DFT results

tetragonal Cs$_2$CuF$_4$ [I4/mmm], on the lattice of Cs2AgF4
functional: DFT-PBEsol
remark: doubtful: the cells may be in different spin or electronic states, so their differences needn't come from the stated change
mean density of states in a window of roughly ±0.2 eV centred on E$_F$: 0.152 states/eV per atom

defect chalcopyrite cadmium selenogallate, +1.5% biaxial strain in the (110) plane
functional: DFT-r2SCAN
mean atomic volume: 26.6 Å³/atom
measured: unstrained CdGa2Se4 (I-4): volume 25.28 Å³/atom (diffraction)

trigonal ordered Sn$_{0.25}$Si$_{0.75}$C [P3m1], +2.25% biaxial strain in the (0001) plane, other dimensions held
functional: PET-MAD-S 1.6 (machine-learned potential)
strain energy per atom: 17.99 meV/atom
average in-plane stress (tensile positive): 10.47 GPa

Heusler MnNi$_2$Sb
functional: DFT-PBE
net magnetic moment μ: 0.99 Bohr magnetons per atom
measured: saturation moment per atom 0.825 μB

tetragonal ordered Cd$_{0.5}$Hg$_{0.5}$S [P-4m2], on the lattice of CdHgSe2
functional: WC
theoretical VBM–CBM gap: 0.00 eV

rock-salt barium monosulfide
functional: GW (G0W0 from PBEsol)
theoretical smallest direct gap: 3.688 eV
measured: smallest direct gap 3.94 eV (NaCl structure, 2 K, at X)

orthorhombic tungsten monocarbide [Cmcm], -3.6% uniaxial strain along [100]
functional: DFT-PBEsol
lattice constant a: 2.915 Å
unit cell dimension b: 9.914 Å
cell length c: 3.014 Å
D$_{calc}$: 14.93 g/cm³
mean NN distance: 2.106 Å
shortest C–X distance (X in the first shell): 2.106 Å
measured: unstrained WC (phase not stated): density 15.6 g/cm³ (ceramic, hot-pressed, W2C second phase present, Archimedes water immersion)

high quartz (silicon(IV) oxide), -2% biaxial strain in the (0001) plane
functional: PET-OMat-S (machine-learned potential)
mean atomic volume: 13.8 Å³/atom
measured: unstrained SiO2 (P6222): volume 13.23 Å³/atom (diffraction)

ScInN2 [P4/mmm]
functional: PET-OMat-S (machine-learned potential)
mean atomic volume: 12.3 Å³/atom

Si2CGe [P3m1]
functional: DFT (LDA)
mean density of states in a window of roughly ±0.2 eV centred on E$_F$: 0.200 states/eV per atom

Sc4O3S3 [P2/m], at 16 GPa
functional: SevenNet-0 (machine-learned potential)
remark: doubtful: it relaxed to a cell whose proportions differ from the given one's by over 8%
mean atomic volume: 13.4 Å³/atom

Ga6P5As [P3m1], -1% biaxial strain in the (0001) plane
functional: PBE+D3
strain energy per atom: 2.610 meV/atom
average in-plane stress (tensile positive): -1.933 GPa

trigonal Cd$_2$SnSe$_3$ [P-3m1]
functional: DFT-PBEsol
mean density of states in a window of roughly ±0.2 eV centred on E$_F$: 0.101 states/eV per atom
Hill-averaged shear modulus G$_H$: 30.77 GPa
modulus of elasticity (Hill average): 80.22 GPa
c$_{11}$: 107.6 GPa
c$_{12}$: 45.50 GPa
c$_{13}$: 52.37 GPa

F11MnNaSn2 [No. 12]
functional: PBE+U
mean atomic volume: 14.9 Å³/atom

Ca2TiSnO6 [I4/m]
functional: DFT-PBE
formation energy per atom: -2.67 eV atom⁻¹

hexagonal Au$_2$AgIn [P-6m2]
functional: PBE+D3(BJ)
mean density of states in a window of roughly ±0.2 eV centred on E$_F$: 0.288 states/eV per atom
mean Fermi velocity ⟨v$_F$⟩: 10.28 10⁵ m/s

FeCoNi [Imm2], +3% biaxial strain in the (001) plane, other dimensions held
functional: DFT (LDA)
net magnetic moment μ: 1.64 Bohr magnetons per atom
measured: unstrained Fe0.3333Co0.3333Ni0.3333 (alloy, Fm-3m): saturation moment per atom 1.7 μB (5 K, SQUID magnetometry)

hexagonal Mg$_7$Al [P-6m2]
functional: DFT-PBE
mean density of states in a window of roughly ±0.2 eV centred on E$_F$: 0.413 states/eV per atom

Si2GeSn [R3m], -0.5% uniaxial strain along [11-20]
functional: DFT-PBE
avg. transverse strain ε$_T$: 0.110 %

cubic Li$_2$AuSn [F-43m], at 3 GPa
functional: DFT-PBEsol
mean atomic volume: 16.1 Å³/atom
measured: Li2AuSn (F-43m) at ambient pressure: volume 16.68 Å³/atom (diffraction)

trigonal Ta$_4$HfNbC$_2$N$_4$ [P3m1]
functional: MACE-MPA-0 (machine-learned potential)
Hill-averaged shear modulus G$_H$: 120.0 GPa
modulus of elasticity (Hill average): 319.1 GPa
c$_{11}$: 546.7 GPa
c$_{12}$: 240.3 GPa
c$_{13}$: 166.7 GPa
c$_{33}$: 569.6 GPa

rutile germanium(IV) oxide [P4$_2$/mnm]
functional: GW (G0W0 from PBE)
theoretical smallest direct gap: 3.659 eV
measured: optical gap 5.35 eV (rutile, direct-allowed transition)

tetragonal Ti$_3$W$_2$Al$_{11}$ [P4mm]
functional: PET-MAD-S 1.6 (machine-learned potential)
Hill-averaged shear modulus G$_H$: 57.40 GPa
modulus of elasticity (Hill average): 148.1 GPa
c$_{11}$: 154.1 GPa
c$_{12}$: 129.6 GPa
c$_{13}$: 68.67 GPa
c$_{33}$: 217.5 GPa

trigonal ordered Cd$_{0.5}$Zn$_{0.5}$Se$_{0.5}$Te$_{0.5}$ [P3m1], +3% biaxial strain in the (10-10) plane, other dimensions held
functional: Stillinger-Weber (force field)
strain energy per atom: 19.69 meV/atom
average in-plane stress (tensile positive): 3.577 GPa

rock-salt scandium(III) nitride [Fm-3m], -2% biaxial strain in the (001) plane
functional: DFT-PBEsol
remark: without LO-TO splitting
highest-frequency Γ mode without LO–TO splitting: 368 1/cm
measured: ScN (Fm-3m): highest zone-centre phonon 340.7 cm⁻¹ (film, spectroscopic ellipsometry)

tetragonal MgCuBi [P4/nmm]
functional: PBE+D4
remark: doubtful: the cell isn't fully relaxed
formation energy per atom: -0.02 eV atom⁻¹

cubic Mg$_4$TiSiO$_8$ [F-43m]
functional: PBEsol+U
remark: doubtful
electron band mass: 1.02 mₑ

CuPt-ordered Ga$_{0.5}$Al$_{0.5}$As, +1.5% uniaxial strain along [0001], other dimensions held
functional: PET-OMat-S+D3(BJ) (machine-learned potential)
lowest optical phonon frequency at Γ (imaginary shown as negative): 62.58 1/cm

trigonal AuGaSeTe [P3m1]
functional: DFT-r2SCAN
mean density of states in a window of roughly ±0.2 eV centred on E$_F$: 0.165 states/eV per atom
mean Fermi velocity ⟨v$_F$⟩: 3.014 10⁵ m/s

Sr2HfRuO6 [P4/mmm]
functional: DFT-PBEsol
net magnetic moment μ: 0.11 Bohr magnetons per atom

hexagonal FeTaP$_2$I$_2$ [P-6m2]
functional: PBE+D3(BJ)
D$_{calc}$: 7.405 g/cm³
mean NN distance: 2.557 Å
lattice constant a: 3.447 Å
cell length c: 12.04 Å
mean I-site bond distance (CN = 3): 2.830 Å

rhombohedral silver(I) metaphosphate [R3m]
functional: optB88-vdW
theoretical smallest direct gap: 1.763 eV